First-principles data

Calculations on Ga5N2P2As in R3m with r2SCAN+SOC yield an average volume per atom of 17.0 Å³/atom. Calculations on SrAgSi3 in I4mm (under biaxial strain of +2.4% in the (110) plane) with r2SCAN-L yield an average volume per atom of 20.4 Å³/atom. Calculations on V2CSn in R-3m with SG4 yield an average volume per atom of 13.3 Å³/atom. Calculations on WMoO4 in R3m with vdW-DF-C09 yield an average volume per atom of 11.1 Å³/atom. Calculations on LaAlTe2 in Pm (uniaxial strain ε = -2.4% along [001]) with PET-OMat-S (machine-learned potential) yield an average volume per atom of 29.2 Å³/atom. Calculations on α-Sn in Fd-3m (uniaxial strain ε = +0.8% along [001]) with r2SCAN meta-GGA yield an average volume per atom of 35.5 Å³/atom. As measured, unstrained Sn (Fd-3m) has a volume of 34.19 Å³/atom (diffraction). Calculations on ordered CuGa0.5Al0.5S2 in I-4 with PET-OMat-S (machine-learned potential) yield an average volume per atom of 18.9 Å³/atom. Calculations on V3C2N in Immm (+0.5% biaxial strain in the (001) plane) with MACE-MPA-0 (machine-learned potential) yield an average volume per atom of 9.0 Å³/atom. With HSE06 hybrid DFT, we obtain for Ta4NiCo in I422 an average volume per atom of 15.3 Å³/atom. Calculations on W2CSi in Pmn21 with r2SCAN+SOC yield an average volume per atom of 12.9 Å³/atom. With PET-MAD-S 1.6 (machine-learned potential), we obtain for CaAgF4 in I4/mcm an average volume per atom of 13.7 Å³/atom. With HSE06 hybrid DFT, we obtain for Ba2LaS3 in P-3m1 an average volume per atom of 29.7 Å³/atom. Calculations on SrZnInGa2 in Imm2 with optB88-vdW yield an average volume per atom of 23.4 Å³/atom. With WC, we obtain for Ca3BN3 in P4/mmm an average volume per atom of 14.3 Å³/atom. Experiment gives it a volume of 14.78 Å³/atom (diffraction). With HSE06 hybrid DFT, we obtain for RuLiZn2 in P4/mmm an average volume per atom of 13.3 Å³/atom. With HSE06 hybrid DFT, we obtain for Ni3SnN in Pm-3m (under biaxial strain of +1.5% in the (111) plane) an average volume per atom of 11.5 Å³/atom.